Calculated properties

GFN1-xTB (tight binding) predicts that Ge9Si5 (space group R3m) has a bulk modulus K of 74 GPa.
Experimentally, In (I4/mmm) has a volume of 25.49 Å³/atom (diffraction). r²SCAN gives In (space group Fm-3m) a mean atomic volume of 26.4 A^3/atom.
GGA-PBEsol gives Al5CuAg4 (space group P-6m2) (at 3 GPa) a ΔV/V0 of -2.533 %.
PBE+D3(BJ) gives AlBPSb (space group R3m) (with the lattice vectors of GaBPSb) a calculated band gap Eg of 0.75 eV.